First-principles data

monoclinic TaAu<sub>5</sub> in C2/m, (001) plane strained biaxially by +3% by DFT-PBEsol (remark: without LO-TO splitting) → top optical phonon 153 cm-1
anatase-type zirconium(IV) oxide by PET-OMat-S (machine-learned potential) → volume 14.6 Å³/atom; vs expt.: ZrO2 (P21/c): volume 11.72 Å³/atom (diffraction)
cubic manganese fluorotitanate in Fm-3m by WC → lowest optical phonon at the zone centre (negative if imaginary) -33.56 cm⁻¹
hexagonal SrPt<sub>3</sub>Zn<sub>2</sub> in P6/mmm by DFT-PBEsol → lowest optical phonon at the zone centre (negative if imaginary) 53.35 cm⁻¹, resistivity from phonons at 300 K (in the basal plane) 21.51 μΩ cm, resistivity from phonons at 300 K (along c) 4.761 μΩ cm, electron-phonon coupling constant λ 0.267, electrons' mean free path at 300 K 13.64 nm
monoclinic Ba<sub>2</sub>CaPbSe<sub>4</sub> in P2/m by LDA (VWN) (remark: doubtful) → hole mass (harmonic mean over directions) 0.602 m_e
rhombohedral Hf<sub>2</sub>AlC in R-3m by DFT (r2SCAN) (remark: doubtful) → Drude plasma energy (along c) 2.250 eV
rhombohedral ordered In<sub>0.5</sub>Al<sub>2.5</sub>N<sub>2</sub>Sb in R3 by DFT-PBEsol (remark: without LO-TO splitting) → top optical phonon 786 cm-1
CoRh2In in Fm-3m by MACE-MPA-0 (machine-learned potential) (remark: without LO-TO splitting) → top optical phonon 197 cm-1
CaAl2O4 in P21/m by hybrid DFT (HSE06) → lowest optical phonon at the zone centre (negative if imaginary) 153.2 cm⁻¹
tetragonal V<sub>5</sub>Fe in P4/mmm by hybrid DFT (HSE06) → bulk modulus 228 GPa
tetragonal YRuIrSi<sub>2</sub> in I-4m2 by DFT-PBEsol → volume 16.2 Å³/atom
tetragonal ordered ZrTe<sub>0.25</sub>Se<sub>0.75</sub> in I4mm by vdW-DF3-opt1 → energy of formation -1.22 eV/atom